Calculations on trigonal Zn4SSeTe2 in P3m1 with GGA-PBEsol yield a volume of 24.2 Å³ per atom. Calculations on rhombohedral GaBi3O6 in R3 with WC yield a volume of 14.7 Å³ per atom. With WC, we obtain for Ba2CoMnO5 in P4/mmm a volume of 13.3 Å³ per atom. With GFN1-xTB (tight binding), we obtain for cubic Ga4SbP3 in P-43m a volume of 23.9 Å³ per atom. Calculations on cubic PdTe2 (palladium ditelluride) in Pa-3 with GGA-PBEsol yield a volume of 23.7 Å³ per atom. In the lab, PdTe2 (P-3m1) shows a volume of 23.90 Å³/atom (113 K, diffraction). Calculations on ThIrCd in P-62m with GGA-PBEsol yield a volume of 21.7 Å³ per atom. With LDA, we obtain for rock-salt lead selenide a volume of 27.0 Å³ per atom. Experimentally, it has a volume of 28.71 Å³/atom (diffraction). Calculations on monoclinic Sn2Cd2As3P in C2 with LDA yield a volume of 26.8 Å³ per atom. Calculations on orthorhombic Ru3Co3Lu2B4 in Cmmm with MACE-MPA-0 (machine-learned potential) yield a volume of 12.0 Å³ per atom. With GGA-PBEsol, we obtain for Zn2SeS in P-4m2 a volume of 20.8 Å³ per atom. With r²SCAN, we obtain for AlCu in P4/mmm a volume of 13.0 Å³ per atom. As measured, AlCu (C2/m) has a volume of 14.03 Å³/atom (diffraction). With SevenNet-l3i5 (machine-learned potential), we obtain for orthorhombic VHfO4 in Cmmm a volume of 11.5 Å³ per atom. With PET-OMat-S (machine-learned potential), we obtain for cubic NiNbSi in F-43m a volume of 15.2 Å³ per atom. With GGA-PBEsol, we obtain for trigonal Al3CuTi in P3m1 a volume of 16.2 Å³ per atom. With GFN1-xTB (tight binding), we obtain for diamond cubic silicon in Fd-3m a volume of 22.0 Å³ per atom. Measurements on it find a volume of 20.02 Å³/atom (diffraction). With GGA-PBE, we obtain for rhombohedral NiPd in R-3m a volume of 13.3 Å³ per atom. With GGA-PBE, we obtain for orthorhombic CrTi2Si6 in C222 a volume of 13.4 Å³ per atom. With PET-OMat-S+D3(BJ) (machine-learned potential), we obtain for monoclinic PtSnS2Se2 in Pm a volume of 21.1 Å³ per atom. Calculations on orthorhombic GaTa3Zn in Cmmm with PET-OMat-S (machine-learned potential) yield a volume of 16.7 Å³ per atom. With PBEsol+D3, we obtain for CuPt-ordered Ga2PAs a volume of 21.4 Å³ per atom. With MACE-MPA-0+D3(BJ) (machine-learned potential), we obtain for zinc-blende CdSe in F-43m a volume of 28.9 Å³ per atom. In experiments on CdSe (P63mc), the volume is 28.05 Å³/atom (diffraction). Calculations on monoclinic Zn4TeSSe2 in Cm with Stillinger-Weber (force field) yield a volume of 23.6 Å³ per atom. Calculations on rhombohedral AlBN2 in R3m with PET-OMAD-S (machine-learned potential) yield a volume of 8.2 Å³ per atom. With PET-OMAD-S (machine-learned potential), we obtain for CsKAgBiI5Br in Imm2 a volume of 41.2 Å³ per atom.